{"formula": "C14 NbMn2", "case": "uniaxial strain ε = -1% along [11-20]", "xc": "GGA-PBE", "cell volume per atom [Å³ per atom]": 13.1}
{"formula": "cubic Zr3VC4", "sg": "Pm-3m", "case": "(110) biaxial strain, ε = -1%", "xc": "r2SCAN meta-GGA", "crystal density [g/cc]": 6.465, "mean nearest-neighbour (NN) spacing [Å]": 2.276, "minimum first-shell coordination distance d_min of Zr [Å]": 2.276, "first-shell Zr bond distance (max.) [Å]": 2.293, "strain component in the direction normal to (110) [%]": 0.520}
{"formula": "tetragonal PbSnZr2O6", "sg": "P4/mmm", "xc": "SevenNet-l3i5 (machine-learned potential)", "remark": "without LO-TO splitting", "highest Γ-point phonon frequency [1/cm]": 729}
{"formula": "rocksalt AlAs", "xc": "GGA-PBE", "remark": "without LO-TO splitting", "highest Γ-point phonon frequency [1/cm]": 176, "expt.": "AlAs (zinc blende, F-43m): highest zone-centre phonon 363 cm⁻¹ (Raman)"}
{"formula": "trigonal MgGeN2", "sg": "P3m1", "case": "uniaxial strain ε = +1.6% along [0001]", "xc": "HSE06 hybrid DFT", "calculated direct band gap [eV]": 1.191, "expt.": "MgGeN2 (Pna21): band gap 4.28 eV (film, optical transmittance)"}
{"formula": "trigonal TiCoNiSi6", "sg": "P3m1", "case": "P = 7.5 GPa", "xc": "r2SCAN+rVV10", "DOS within ~0.2 eV of E_F [states/eV per atom]": 0.222}
{"formula": "rock-salt TiN", "sg": "Fm-3m", "xc": "GFN1-xTB (tight binding)", "cell volume per atom [Å³ per atom]": 9.2, "expt.": "volume 9.51 Å³/atom (diffraction)"}
{"formula": "monoclinic ordered SnSe0.2Te0.8", "sg": "C2/m", "xc": "GGA-PBE", "formation energy per atom [eV per atom]": -0.30}
{"formula": "BaLaZn2Ge2", "sg": "P-6m2", "xc": "GGA-PBE", "crystal density [g/cc]": 5.933, "mean nearest-neighbour (NN) spacing [Å]": 2.814, "cell length a [Å]": 4.381, "lattice parameter c [Å]": 9.301, "average nearest-neighbor distance at the 12-coordinate La site [Å]": 3.272}
{"formula": "ScSbSe2Te", "case": "2D form", "xc": "GGA-PBEsol", "remark": "doubtful", "conduction band minimum below the vacuum level [eV]": 4.86}
{"formula": "rhombohedral Lu2ScAlO6", "sg": "R3", "xc": "GGA-PBEsol", "crystal density [g/cc]": 7.494, "mean nearest-neighbour (NN) spacing [Å]": 1.986, "cell length a [Å]": 5.462, "lattice parameter c [Å]": 26.65}
{"formula": "monoclinic BiSbSeTe2", "sg": "C2/m", "case": "C2/m-type order, 67% pairs of dissimilar atoms", "xc": "HSE06@PBE", "remark": "doubtful: the step to a band edge, which was taken from another method's bands, may not hold here", "calculated band-gap energy [eV]": 0.00}